Computed values

ZnWO4 [P2/c], +2.4% uniaxial strain along [001], other dimensions held | GW (G0W0@HSE06) | calculated E$_g$ (direct) 4.899 eV
Mg2SiTe2Se2 [Fmm2] | HSEsol+SOC | calculated electronic band gap 2.79 eV
Ca2RuZnO6 [I4/m] | r2SCAN meta-GGA (remark: without LO-TO splitting) | highest optical phonon frequency at Γ 751 cm-1
NiCrO$_3$ [R-3, #148] | DFT (PBEsol) | compression modulus 216 GPa
CuLaAg [P4/nmm, #129] | r2SCAN meta-GGA | volume 22.7 A^3/atom
Te$_3$Se$_5$O$_{18}$ [R3, #146] | MACE-MPA-0+D3(BJ) (machine-learned potential) | Hill shear modulus 17.47 GPa | VRH-averaged elastic modulus E 46.24 GPa | highest Γ-point phonon frequency of the simulation cell 766.0 cm-1 | energy of mixing ΔE$_{mix}$ (reference states: Te$_4$O$_9$ and Se$_4$O$_9$, both in space group R-3) 35.30 meV/atom | VRH Poisson's ratio 0.323
wurtzite ZnSe [P6$_3$mc, #186] | HSE06 hybrid DFT | calculated E$_g$ (direct) 2.463 eV [expt.: band gap = 2.8 eV (wurtzite)]
Ag$_2$MgSiSe$_4$ [I-4, #82] | PET-OMat-S (machine-learned potential) | formation energy from the elements -0.52 eV atom⁻¹
SnPbSeTe [R3m, #160] | DFT (PBEsol) | volume 29.7 A^3/atom
V4WRu [P4/mmm] | optB88-vdW | electronic DOS in a window of about ±0.2 eV centered on the Fermi energy 0.600 states/eV per atom
Pb$_4$MgSe$_5$ [C2/m, #12] | DFT (PBEsol) | lowest zone-center optical phonon frequency (negative if imaginary) 41.34 cm-1
Pt$_3$Au [Pmmm, #47], cell parameters taken from RhPt$_3$ | HSE06 hybrid DFT | calculated electronic band gap 0.00 eV
Al$_2$In$_4$N$_5$Sb [P3m1, #156] | r2SCAN meta-GGA | crystal density 5.950 g/cm^3 | avg. NN distance r$_{NN}$ 2.086 Å | a-axis length 3.544 Å | lattice constant c 18.09 Å | average distance from the Sb site to its 4 nearest neighbors 2.672 Å
Al$_3$Pd$_2$Co [P-3m1, #164] | DFT (PBEsol) | speed of sound (longitudinal, polycrystalline) 5.691 km s⁻¹ | S-wave velocity of the polycrystalline material 2.541 km s⁻¹ | θ$_D$ from elastic constants 360.9 K
Cu$_4$Ni$_5$CoLa$_2$ [Cmmm, #65] | HSE06 hybrid DFT | net magnetization 0.27 μB per atom
In$_2$Au$_2$TeSe$_3$ [C2, #5] | LAK (remark: doubtful: it includes the strain energy of another functional's geometry) | formation energy from the elements -0.44 eV atom⁻¹
Ga$_2$FeS$_4$ [P-42m, #111] | r2SCAN meta-GGA (remark: not the ground state) | volume 20.9 A^3/atom [expt.: Ga2FeS4 (P-3m1): volume = 19.91 Å³/atom (diffraction)]
BaAgP [P-6m2], -4.5% uniaxial strain along [0001], other dimensions held | DFT (PBEsol) | ΔE vs. the undeformed cell 15.95 meV/atom | uniaxial stress (+ tensile, − compressive) -4.562 GPa
ZrNa$_2$RbKTe$_4$ [P2, #3] | SevenNet-l3i5 (machine-learned potential) (remark: without LO-TO splitting) | highest optical phonon frequency at Γ 225 cm-1
Cs$_4$PI [R-3m, #166] | HSE06 hybrid DFT | m$_e$* 0.28 mₑ
2H-VTe$_2$ [P6$_3$/mmc, #194] | rVV10 | lowest zone-center optical phonon frequency (negative if imaginary) 21.26 cm-1
NaLi3O2 [P-4m2] | r2SCAN meta-GGA (remark: doubtful) | m$_h$* (harmonic average over directions) 1.777 mₑ
Pt$_5$V [Cmmm, #65] | HSEsol | net magnetization 0.18 μB per atom
SnO$_2$ [I-4, #82] | rev-vdW-DF2 | calculated E$_g$ (direct) 2.373 eV [expt.: SnO2 (rutile, P42/mnm): band gap = 3.62 eV (298 K)]